| formula | space group | system | functional | remark | result | measured |
|---|---|---|---|---|---|---|
| Li2InGaSe2Te2 | Aem2 | - | DFT-r2SCAN | - | electron effective mass 0.25 electron masses | - |
| rhombohedral V3CoGaTe8 | R3m, No. 160 | - | DFT-PBEsol | doubtful: the cell's symmetry or starting geometry may have kept it from a lower structure | density of states within about 0.4 eV of the Fermi level 0.551 states/eV per atom; spin polarisation near the Fermi level 17.33 %; largest spin moment on one atom 1.386 μB | - |
| hexagonal PuGa2 | P6/mmm, No. 191 | +2.25% biaxial strain in the (11-20) plane, other dimensions held | DFT (LDA) | - | density of states within about 0.2 eV of the Fermi level 2.493 states/eV per atom; mean Fermi velocity 1.220 10⁵ m/s; spin polarisation near the Fermi level 73.23 %; largest spin moment on one atom 5.153 μB | - |
| monoclinic Y4SnSbS2 | P2/m, No. 10 | -2.4% biaxial strain in the (010) plane, other dimensions held | optPBE-vdW | - | density of states within about 0.2 eV of the Fermi level 0.325 states/eV per atom | - |
| orthorhombic Tl3GaAlSb5 | Imm2, No. 44 | on the lattice of In3GaAlSb5 | DFT-r2SCAN | - | calculated band gap 0.00 eV | - |
| rhombohedral ZrNb3Se8 | R-3m, No. 166 | - | PBEsol+DMFT | - | calculated band gap 0.00 eV | - |
| cubic BaCaSnBiO6 | F-43m, No. 216 | at 6 GPa | DFT (LDA) | - | calculated band gap 0.00 eV | - |
| tetragonal LaCoSn6 | P4/mmm, No. 123 | at 1 GPa | DFT-PBEsol | - | density of states within about 0.2 eV of the Fermi level 0.801 states/eV per atom | - |
| CaAgSn2 | P4/nmm | - | DFT-r2SCAN | - | bulk modulus 47 GPa | - |
| titanite-type CaGe2O5 | C2/c, No. 15 | at 12 GPa | DFT-r2SCAN | - | volume 10.6 Å³ per atom | CaGe2O5 (P1) at ambient pressure: volume 11.28 Å³/atom (diffraction) |
| tetragonal TaSi3C2Ge2 | P-4m2, No. 115 | - | DFT-HSE06 | doubtful: it includes the strain energy of another functional's geometry | formation energy 0.18 eV per atom | - |
| tetragonal Gd2CoAl4Ge2 | I4/mmm, No. 139 | - | MACE-MPA-0 (machine-learned potential) | - | volume 18.9 Å³ per atom | - |